Calculated properties

* BaFeSi4O10 (P4/ncc, #130), element: Fe: harmonic phonons (r2SCAN+U, with PBEsol+U's Born charges) lowest ω_opt(Γ) (r2SCAN+U, < 0 if imaginary) 29 cm-1, r2SCAN+U maximum zone-center phonon frequency without the nonanalytic correction 1284 cm-1, lowest phonon frequency at cell-doubling wave vectors (r2SCAN+U, negative if imaginary) -21 cm-1, imaginary soft-mode frequency from r2SCAN with a Hubbard U correction (most negative value, 0 if none) -21 cm-1, highest r2SCAN+U phonon frequency 1284 cm-1
* VO2F (Cmm2, #35): r2SCAN+U+rVV10, harmonic lowest ω_opt(Γ) (r2SCAN+U, < 0 if imaginary) 71 cm-1, r2SCAN+U maximum zone-center phonon frequency without the nonanalytic correction 1039 cm-1, lowest phonon frequency at cell-doubling wave vectors (r2SCAN+U, negative if imaginary) -79 cm-1, imaginary soft-mode frequency from r2SCAN with a Hubbard U correction (most negative value, 0 if none) -79 cm-1, highest r2SCAN+U phonon frequency 1116 cm-1
* delafossite CuAlO2 (R-3m), element: Cu: r2SCAN+U, harmonic lowest ω_opt(Γ) (r2SCAN+U, < 0 if imaginary) 148 cm-1, r2SCAN+U maximum zone-center phonon frequency without the nonanalytic correction 768 cm-1, lowest phonon frequency at cell-doubling wave vectors (r2SCAN+U, negative if imaginary) 71 cm-1, imaginary soft-mode frequency from r2SCAN with a Hubbard U correction (most negative value, 0 if none) 0 cm-1, highest r2SCAN+U phonon frequency 880 cm-1, centroid of the r2SCAN+U phonon DOS 418 cm-1; vs experimental value: highest zone-centre phonon = 767.2 cm⁻¹ (rhombohedral delafossite, Raman spectroscopy)
* CaCu2O2 (I41/amd, #141), element: Ca: r2SCAN+U, harmonic lowest ω_opt(Γ) (r2SCAN+U, < 0 if imaginary) 49 cm-1, r2SCAN+U maximum zone-center phonon frequency without the nonanalytic correction 623 cm-1, lowest phonon frequency at cell-doubling wave vectors (r2SCAN+U, negative if imaginary) -24 cm-1, imaginary soft-mode frequency from r2SCAN with a Hubbard U correction (most negative value, 0 if none) -24 cm-1, highest r2SCAN+U phonon frequency 688 cm-1
* Li5CuO3 (Imm2, #44): r2SCAN+U, harmonic lowest ω_opt(Γ) (r2SCAN+U, < 0 if imaginary) 99 cm-1, r2SCAN+U maximum zone-center phonon frequency without the nonanalytic correction 632 cm-1, lowest phonon frequency at cell-doubling wave vectors (r2SCAN+U, negative if imaginary) 57 cm-1, imaginary soft-mode frequency from r2SCAN with a Hubbard U correction (most negative value, 0 if none) 0 cm-1, highest r2SCAN+U phonon frequency 695 cm-1, centroid of the r2SCAN+U phonon DOS 382 cm-1
* rock salt MnO, element: O: harmonic phonons (r2SCAN+U, with PBEsol+U's Born charges) lowest ω_opt(Γ) (r2SCAN+U, < 0 if imaginary) 240 cm-1, r2SCAN+U maximum zone-center phonon frequency without the nonanalytic correction 286 cm-1, lowest phonon frequency at cell-doubling wave vectors (r2SCAN+U, negative if imaginary) 135 cm-1, imaginary soft-mode frequency from r2SCAN with a Hubbard U correction (most negative value, 0 if none) 0 cm-1, highest r2SCAN+U phonon frequency 532 cm-1, centroid of the r2SCAN+U phonon DOS 267 cm-1; vs experimental value: highest zone-centre phonon = 267 cm⁻¹ (295 K, infrared reflectivity)
* Lu4HfMo3O14 (R-3): harmonic phonons (r2SCAN+U, with PBEsol+U's Born charges) lowest ω_opt(Γ) (r2SCAN+U, < 0 if imaginary) 10 cm-1, r2SCAN+U maximum zone-center phonon frequency without the nonanalytic correction 792 cm-1, lowest phonon frequency at cell-doubling wave vectors (r2SCAN+U, negative if imaginary) 24 cm-1, imaginary soft-mode frequency from r2SCAN with a Hubbard U correction (most negative value, 0 if none) 0 cm-1, highest r2SCAN+U phonon frequency 799 cm-1, centroid of the r2SCAN+U phonon DOS 329 cm-1
* Cu3Ta7O19 (P-1, #2): r2SCAN+U, harmonic lowest ω_opt(Γ) (r2SCAN+U, < 0 if imaginary) -21 cm-1, r2SCAN+U maximum zone-center phonon frequency without the nonanalytic correction 946 cm-1, lowest phonon frequency at cell-doubling wave vectors (r2SCAN+U, negative if imaginary) -12 cm-1, imaginary soft-mode frequency from r2SCAN with a Hubbard U correction (most negative value, 0 if none) -21 cm-1, highest r2SCAN+U phonon frequency 1002 cm-1
* Li2VO2F (P-3m1, #164): harmonic phonons (r2SCAN+U, with PBEsol+U's Born charges) lowest ω_opt(Γ) (r2SCAN+U, < 0 if imaginary) 143 cm-1, r2SCAN+U maximum zone-center phonon frequency without the nonanalytic correction 652 cm-1, lowest phonon frequency at cell-doubling wave vectors (r2SCAN+U, negative if imaginary) 68 cm-1, imaginary soft-mode frequency from r2SCAN with a Hubbard U correction (most negative value, 0 if none) 0 cm-1, highest r2SCAN+U phonon frequency 693 cm-1, centroid of the r2SCAN+U phonon DOS 356 cm-1